Calculated properties

Within DFT-PBE, Ag1 Zr2 (I4/mmm) is found to have a lowest optical phonon at the zone centre (negative if imaginary) of 112.5 cm⁻¹.
Within DFT-PBE, Al1 Li3 Sr1 Te4 (P-43m) is found to have a mean electron mass of 0.32 m_e.
Within MACE-MPA-0 (machine-learned potential), Mn5Si3 (P63/mcm) (-1% uniaxial strain along [11-20]) is found to have a volume of 12 Å³/atom. Experimentally, unstrained Mn5Si3 (P63/mcm) has a volume of 12.44 Å³/atom (diffraction).
Ni1 O4 Zn1 Zr1 (C2) was studied in PBE+U, where its net moment equals 0.1 μB/atom.
Within HSE06@PBE, rock-salt AgCl (Fm-3m) (+3% shear strain between [001] and [110]) is found to have a calculated smallest direct gap of 4.466 eV. Experimentally, unstrained AgCl (Fm-3m) has a smallest direct gap of 5.1 eV (roughly, at an unstated temperature, from the absorption edge).
Within Tersoff (force field), GeSi5 (I-4m2) (-0.75% biaxial strain in the (001) plane) is found to have a volume of 20 Å³/atom.
olivine-type Mg2SnS4 was studied in MACE-MPA-0 (machine-learned potential), where its volume equals 22 Å³/atom.
Within hybrid DFT (HSE06), an atomically thin sheet of Ge1 O4 Sn1 is found to have an ionization energy of 9.7 eV.
Ge1 O8 Si3 (P321) (biaxial ε_∥ = -1%, (0001) plane) was studied in MACE-MPA-0+D3(BJ) (machine-learned potential), where its energy relative to the unstrained cell equals 0.728 meV/atom and its mean in-plane stress, positive in tension equals -0.736 GPa.
In4 Mg1 O8 Zn1 (F-43m) was studied in SevenNet-0+D3(BJ) (machine-learned potential), where its energy of formation equals -1.8 eV/atom.
Within DFT (r2SCAN), Ag2CoVF7 (Imma) is found to have a net moment of 0.1 μB/atom.
spinel MgLu2S4 was studied in PET-OMat-S (machine-learned potential), where its volume equals 24 Å³/atom. As measured, it has a volume of 23.44 Å³/atom (diffraction).
C1 Cr1 Hf4 N4 (R3m) was studied in DFT-PBEsol, where its density of states within about 0.2 eV of the Fermi level equals 0.253 states/eV per atom, its spin polarisation near the Fermi level equals -12.68 % and its largest spin moment on one atom equals 2.061 μB.
BaCu2S2 (I4/mmm) (-2% uniaxial strain along [100]) was studied in PET-MAD-S 1.6 (machine-learned potential), where its lowest optical phonon at the zone centre (negative if imaginary) equals 74.47 cm⁻¹.
Nb2 Se3 Te1 (P-6m2) (P3m1 ordered phase, 15% dissimilar pairs) was studied in DFT-PBE (remark: doubtful: it includes the strain energy of another functional's geometry), where its energy of formation equals -0.7 eV/atom.
Within PET-MAD-S 1.6 (machine-learned potential), C4 Hf3 Mo1 (R-3m) (+2.25% biaxial strain in (0001), no Poisson relaxation) is found to have an energy relative to the unstrained cell of 21.95 meV/atom and a mean in-plane stress, positive in tension of 12.45 GPa.
O6 Pb1 Sr1 Ti2 (P4mm) (uniaxial [110] strain of -1.5%) was studied in DFT-PBE (remark: doubtful), where its lattice constant c equals 8.389 Å.
C1 N3 Ti4 (Cmmm) (uniaxial [001] strain of +3.6%) was studied in MACE-MPA-0 (machine-learned potential), where its energy relative to the unstrained cell equals 16.88 meV/atom and its uniaxial stress, positive in tension equals 15.26 GPa.
Within PBE+U, C2 O6 Ti1 (C222) is found to have a volume of 12 Å³/atom.
Si4 Ta1 Ti3 (Pmmm) was studied in DFT (LDA), where its lattice constant a equals 3.527 Å, its lattice constant b equals 4.277 Å, its lattice constant c equals 7.527 Å, its density equals 6.389 g/cm³, its mean distance to the nearest neighbour equals 2.570 Å and its shortest distance from Ta to its first shell of neighbours equals 2.609 Å.
Ca1 O6 Sr1 Ti2 (P4mm) was studied in DFT-PBEsol (remark: without LO-TO splitting), where its top optical phonon equals 810 cm-1.
Within DFT-PBE, ZrTi2VC4 (Pmmm) (-2.4% biaxial strain in the (001) plane) is found to have a calculated band gap of 0.0 eV.
Within DFT (r2SCAN), Ag1 F10 Fe3 (Cc) is found to have a largest spin moment on one atom of 4.210 μB.
Within DFT (r2SCAN), K3PS2Se2 (Fmm2) is found to have an energy of formation of -1.1 eV/atom.
Li2HfO3 (C2/m) (+3% biaxial strain in the (001) plane) was studied in PET-OMAD-S (machine-learned potential), where its volume equals 11 Å³/atom.
Within DFT-PBE, Al1 La1 O3 (P3m1) is found to have an energy of formation of -2.7 eV/atom. Experiment gives Al1 La1 O3 (perovskite, R-3c) a formation enthalpy of -1801.6 kJ/mol (298 K).
Within GLLB-SC, an atomically thin sheet of Bi1 Cl3 is found to have a calculated smallest direct gap of 5.652 eV.
CoNiAl2 (Fm-3m) was studied in optB88-vdW, where its bulk modulus equals 164 GPa.
Within LAK, α-NaOH (Cmcm) (uniaxial [100] strain of -1.5%) is found to have a volume of 10 Å³/atom. As measured, unstrained NaOH (P21/m) has a volume of 10.98 Å³/atom (diffraction).
In1 O7 Sc1 Si2 (C2) (at 3 gigapascals) was studied in DFT-PBEsol, where its lattice constant a equals 6.542 Å, its lattice constant b equals 8.509 Å, its lattice constant c equals 4.699 Å, its density equals 4.264 g/cm³, its mean distance to the nearest neighbour equals 1.719 Å and its shortest distance from Sc to its first shell of neighbours equals 2.065 Å.
Within DFT-PBEsol, Nb2AlC MAX phase (P63/mmc) is found to have a lattice constant a of 3.090 Å, a lattice constant c of 13.84 Å, a density of 6.525 g/cm³, a mean distance to the nearest neighbour of 2.340 Å, a shortest distance from C to its first shell of neighbours of 2.168 Å and a longest distance from C to its first shell of neighbours of 2.168 Å. Experiment gives Nb2AlC (P63/mmc) a = 3.106 Å (powder, X-ray diffraction) and a density of 6.34 g/cm³ (polycrystal).
Within DFT-PBEsol, an atomically thin sheet of Cl18 Pb2 Si1 Zn3 is found to have an energy of formation of -0.9 eV/atom.